Simulation summary

AgCrP2S6 (P2/c), sheet, 2 layers / HSE06 (remark: not the ground state) / theoretical band gap 2.18 eV [observed: bulk AgCrP2S6 (P2/c): optical gap = 1.32 eV (300 K, absorption onset from transmission and reflection)]
Ag2SnSe3 (Fdd2) / PET-OMat-S (machine-learned potential) / enthalpy of formation -0.25 eV atom⁻¹
tavorite-type FeSO4F (C2/c), Ni_Fe, 1 of 4 replaced / r²SCAN (remark: not the ground state) / maximum spin magnetic moment on a single atom 4.126 μB
PdIn4 (P4/nbm), (001) slab, thickness t = 17.4 Å / PBEsol / vacuum work function 3.80 eV